[PBE0@PBE] Cd2SSe, 2D form: calculated E_g^dir = 3.371 eV
[DFT (PBE)] MgCd3Zn2S6 (space group No. 156): CBM effective mass = 0.16 m₀
[DFT (PBEsol)] In2Al2P3Sb (space group No. 35), P2 ordered phase: ΔE relative to the Cmm2 configuration = 0.000 meV per atom
[DFT (PBEsol)] Si5C3Ge2 (space group No. 119), -1.6% isotropic strain within the (001) plane: perpendicular strain ε_⊥ along the (001) normal = 1.380 %
[PBE+D3(BJ)] pyrite-type ruthenium disulphide, initialized in the P1 phase: calculated energy gap = 0.60 eV [experiment: band gap = 1.3 eV (indirect)]
[DFT-LDA] TiF2Cl2 (space group No. 65), -1% isotropic strain within the (010) plane (remark: doubtful): hole eff. mass (directional harmonic avg.) = 1.405 m₀
[PET-OMat-S (machine-learned potential)] MgZn7O8 (space group No. 6), uniaxial [010] strain of +1.6%: cell volume per atom = 12.4 Å³/atom
[DFT (PBE)] Cs2Au2Br3Cl3 (space group No. 42) (remark: doubtful): shortest center-to-vertex distance in the Au coordination polyhedron = 2.360 angstrom, first-shell Au bond distance (max.) = 2.522 angstrom
[PW91] SnSi4C5 (space group R3m): CBM effective mass = 0.40 m₀
[DFT-LDA] Ni (space group Fm-3m): cell volume per atom = 10.1 Å³/atom [experiment: volume = 10.94 Å³/atom (293 K, diffraction)]
[DFT (PBEsol)] Cd2AgBiO4 (space group No. 26): ρ = 7.823 g/cc, ⟨d_NN⟩ = 2.162 angstrom, lattice parameter a = 3.443 angstrom, unit cell dimension b = 12.29 angstrom, unit cell dimension c = 6.077 angstrom, average distance from the Cd site to its 5 nearest neighbors = 2.417 angstrom
[CHGNet 0.3.0 (machine-learned potential)] SiGe (space group No. 187), +2.4% biaxial strain parallel to (10-10), zero out-of-plane strain: energy relative to the unstrained structure = 8.804 meV per atom, mean in-plane normal stress in the tension-positive convention = 2.554 GPa
[DFT (PBEsol)] Na2BaNI (space group P4/mmm): bulk modulus B = 32 GPa
[HSE06@PBE] corundum-type gallia, uniaxial [0001] strain of +1%: calculated energy gap = 4.35 eV [experiment: unstrained Ga2O3 (α, corundum, R-3c): band gap = 5.1 eV]
[PET-MAD-S 1.6+D3(BJ) (machine-learned potential)] PTaF8 (space group Cmmm) (remark: without LO-TO splitting): maximum zone-center phonon frequency (no LO-TO splitting) = 688 cm-1
[HSE06@PBE] BeZnSeTe (space group No. 25), +3.6% isotropic strain within the (100) plane: calculated energy gap = 1.81 eV
[rigid-ion Morse (force field)] Al2SiO5 (space group Pnnm), -2.25% biaxial strain in the (001) plane: cell volume per atom = 10.2 Å³/atom [experiment: unstrained Al2SiO5 (Pnnm): volume = 10.71 Å³/atom (295 K, diffraction)]
[DFT (PBE)] K2PdF4 (space group I4/mmm), -2% biaxial strain in the (001) plane: electronic DOS in a window of about ±0.2 eV centered on the Fermi energy = 0.259 states/eV per atom, energy relative to the unstrained structure = 3.944 meV per atom, mean in-plane normal stress in the tension-positive convention = -1.508 GPa
[DFT-LDA] Sc2Ge3Te6 (space group No. 160), +2% isotropic strain within the (0001) plane: calculated energy gap = 0.00 eV
[PET-OMat-S (machine-learned potential)] Be12Ni (space group No. 139) (remark: without LO-TO splitting): maximum zone-center phonon frequency (no LO-TO splitting) = 885 cm-1
[rSCAN] rock-salt InN (space group Fm-3m): bulk modulus B = 187 GPa [experiment: bulk modulus = 170 GPa (rocksalt)]
[r2SCAN meta-GGA] CoAgAl2 (space group No. 123): electronic DOS in a window of about ±0.2 eV centered on the Fermi energy = 0.227 states/eV per atom, mean Fermi velocity ⟨v_F⟩ = 8.937 10⁵ m/s, spin polarization ratio near the Fermi energy = 21.62 %, largest on-site spin moment = 0.731 μB
[r2SCAN meta-GGA] GaScO3 (space group No. 12): calculated E_g^dir = 3.918 eV
[PBE+U] La2YCu3O6 (space group C2/m): CBM effective mass = 0.76 m₀